GeSiO4 (I41md), (110) surface, 4.3 Å film; DFT-LDA; ionization energy: 9.0 eV
(11-20)-oriented ordered Ga0.5Al0.5P surface (P3m1), thickness t = 11.5 Å; SCAN; ionization energy: 5.8 eV
(0001)-oriented hexagonal Gd2O3 surface, thickness t = 17.5 Å; DFT (PBEsol); ionization energy: 5.9 eV
Ta2O5, (010) slab, thickness ≈ 13 Å; DFT (PBEsol); ionization energy: 5.6 eV
(100)-oriented Si3CGe2 surface (I-4m2), H-terminated 3.7 Å slab; DFT (PBEsol); ionization energy: 4.4 eV
(110)-oriented ordered Mg0.6Zn0.4O surface (I4/mmm), thickness t = 4.2 Å; WC; ionization energy: 4.6 eV
ZnS, (110) slab, thickness ≈ 10 Å; DFT-LDA; ionization energy: 6.2 eV
wurtzite CdS (P63mc), (11-20) surface, 12.4 Å film; DFT (PBE); ionization energy: 6.1 eV; vs observed: CdS (P63mc): ionisation energy = 7.26 eV (photoemission)
ordered In0.5Ga0.5Se (P6_3mc), 2D form, 1-layer-thick film; DFT-LDA (remark: doubtful); ionization energy: 5.9 eV
(110)-oriented SnPb2S3 surface (I4/mmm), thickness t = 8.9 Å; HSE06@PBE; ionization energy: 4.5 eV
(10-10)-oriented wurtzite AlP surface, thickness t = 10.0 Å; r²SCAN+D4; ionization energy: 5.9 eV
(11-20)-oriented In2NAs surface (R3m), thickness t = 7.7 Å; DFT-LDA; ionization energy: 5.0 eV